HSE06@PBE run on MgS in F-43m finished: calculated smallest direct gap = 4.360 eV
DFT (PBEsol) run on Sb₂Te₂S, sheet finished: calculated smallest direct gap = 0.949 eV
DFT (r2SCAN) run on InTlS₂-III finished: calculated smallest direct gap = 1.721 eV [observed: InTlS2 (layered, C2/c): smallest direct gap 2.58 eV (10 K, absorption and reflection spectroscopy)]
rSCAN run on ZnTe in F-43m finished: calculated smallest direct gap = 1.748 eV [observed: band gap 2.26 eV (298 K)]